- RbRhS2 [R3m], on the lattice of CsRhS2: HSE06 calculated min. direct gap 2.395 eV
- MnFe6Co [Pmm2]: PBEsol+DMFT maximum long-time d-shell magnetic moment in the paramagnetic phase 3.086 Bohr magnetons, maximum equal-time d-shell moment 3.374 Bohr magnetons
- hexagonal PbO [P6_3mc, No. 186]: r²SCAN+rVV10 heat of formation -1.06 eV/atom; vs observed: PbO (litharge, P4/nmm): formation enthalpy -219.4 kJ/mol (298.15 K)
- tetragonal FeRh2Ga3 [P4/mmm, No. 123]: PET-OMat-S (machine-learned potential) bulk modulus B 177 GPa
- double perovskite Sr2AlTaO6 [Fm-3m, No. 225], +1% uniaxial strain parallel to [110]: TPSS calculated min. direct gap 3.754 eV
- C5H10N2Te2 [C2/c]: LDA calculated min. direct gap 1.268 eV
- orthorhombic Ca2FeRu3Si2P2 [Iba2, No. 45]: PET-OMat-S (machine-learned potential) isotropic shear modulus μ (Hill approximation) 75.40 GPa, Young's modulus (Voigt–Reuss–Hill average) 184.7 GPa, max. Γ phonon freq. (computed cell) 415.2 cm⁻¹, ΔE relative to the C2 configuration -0.327 meV atom⁻¹, Poisson's ratio (Voigt–Reuss–Hill average) 0.225, isotropic aggregate VP 6.089 km s⁻¹
- rhombohedral CsBiTe2 [R3m, No. 160]: PBEsol heat of formation -0.61 eV/atom
- V2Hf2O7 [C2/m]: PBEsol heat of formation -2.75 eV/atom
- rhombohedral Cd2Zn5S5Se2 [R3m, No. 160]: Stillinger-Weber (force field) volume 22.0 Å³/atom
- monoclinic C5H5ClIP [P2_1/m, No. 11]: r²SCAN+D3(BJ) calculated min. direct gap 3.235 eV
- Hf5Sb4 [I4/m]: PBEsol volume 23.9 Å³/atom
- monoclinic Co2AgNi5 [P2, No. 3], (001) biaxial strain, ε = -0.75%: PBEsol+DMFT calculated band gap 0.00 eV
- monoclinic Hf2InTe4 [P2/m, No. 10], +1% uniaxial strain parallel to [010]: SevenNet-l3i5 (machine-learned potential) E(ε) − E(0) 0.393 meV atom⁻¹, uniaxial normal stress (compression negative) 0.363 GPa
- inverse perovskite Sc3InN, +1% uniaxial strain parallel to [001]: PBEsol volume 17.4 Å³/atom; vs observed: unstrained Sc3InN (Pm-3m): volume 17.60 Å³/atom (diffraction)
- tetragonal HfCo4Zn2Ge [P4/mmm, No. 123], in the unit cell of HfRu4Zn2Ge: PBEsol net magnetic moment μ 0.02 μB per atom